{"compound": "Fr2PdCl6", "space_group": "Fm-3m", "method": "r²SCAN", "conduction band edge slope dE_c/dT at 300 K with fixed lattice parameters [meV/K]": -0.64, "conduction band edge shift due to zero-point motion in a fixed cell [meV]": -111, "conduction band edge shift at 300 K (fixed lattice) [meV]": -244}
{"compound": "Ag1 Ba1 F6 Li1", "space_group": "P312, No. 149", "method": "r²SCAN", "average volume per atom [Å³ per atom]": 15.7}
{"compound": "Fe1 Ge1", "space_group": "C2/m, No. 12", "method": "r²SCAN", "magnetic moment per atom [μB per atom]": 1.14, "lab value": "Fe1 Ge1 (cubic B20, P213): saturation moment per atom = 0.5 μB"}
{"compound": "Cs1 Se4 Y1", "space_group": "P4/nbm, No. 125", "system": "absolute temperature 300 K", "method": "r2SCAN+rVV10", "median speed of heat-carrying phonons along the highest-κ direction [km/s]": 1.6, "median lifetime of phonons carrying heat along the best-conducting direction [ps]": 8.6}
{"compound": "Hf1 Ru2 Si1", "space_group": "Fm-3m, No. 225", "system": "absolute temperature 300 K", "method": "r²SCAN", "frequency below which phonons contribute 50% of κL [1/cm]": 97, "frequency below which phonons contribute 90% of κL [1/cm]": 211}
{"compound": "Ba1 Sn3 Te4", "space_group": "Cmmm, No. 65", "system": "holes", "method": "HSE06 + spin-orbit coupling", "maximum power factor per unit relaxation time (PF/τ) for Seebeck magnitudes ≥ 100 μV/K at 300 K [×10¹⁰ W/(m K² s)]": 18}
{"compound": "Ni3 P1", "space_group": "Cmcm, No. 63", "method": "r²SCAN", "vibrational free energy at 50 K [meV per atom]": 44, "vibrational free energy at 100 K [meV per atom]": 42, "vibrational free energy at 200 K [meV per atom]": 30, "vibrational free energy at 298 K [meV per atom]": 8, "vibrational free energy at 600 K [meV per atom]": -101, "vibrational free energy at 1000 K [meV per atom]": -302}
{"compound": "Ge4 S3 Se1", "space_group": "Pm, No. 6", "method": "r2SCAN+rVV10", "relative change in cell parameter a (%) for a relative volume change of 1%": 0.05, "Δb/b (%) per 1% ΔV/V": 0.15, "Δc/c (%) per 1% ΔV/V": 0.81}